Simulation summary

| Compound | Space group | System | Functional | Result | experimental value |
|---|---|---|---|---|---|
| cubic Pt2AgSe4 | Fd-3m, no. 227 | - | r2SCAN+rVV10 | formation energy -0.3 eV/atom | - |
| wolframite-type WMnO4 | - | - | DFT-HSE06 | largest atomic moment 4.20 μB; magnetisation 0.00 T; lead of parallel spins over the best other order -9 meV per magnetic atom | ordered moment = 4.6 μB (for Mn, at a low temperature, by neutron powder diffraction, on a polycrystal) |
| SrPdGa2 | Cmcm | neutral Sr vacancy | DFT-r2SCAN | change of the net moment by a vacancy 0.00 μB | - |
| D022-Ga3Ti | - | NSP calculation | DFT-r2SCAN | volume 15 Å³/atom | Ga3Ti (I4/mmm): volume = 15.75 Å³/atom (diffraction) |
| trigonal ZrMn2S6 | P-3m1, no. 164 | - | DFT-HSE06 | theoretical least direct gap 0.60 eV | - |
| PbGeS2 | P21/m | - | r2SCAN+rVV10 | bulk modulus 33 GPa | - |
| tetragonal Cu5S4 | I-42m, no. 121 | (1 1 2) slab | DFT-r2SCAN | surface energy 0.5 J/m2 | - |
| orthorhombic ZnCu2SiTe2S2 | Fmm2, no. 42 | - | r2SCAN, without spin-orbit coupling, over all directions | mean electron effective mass 0.32 m_e | - |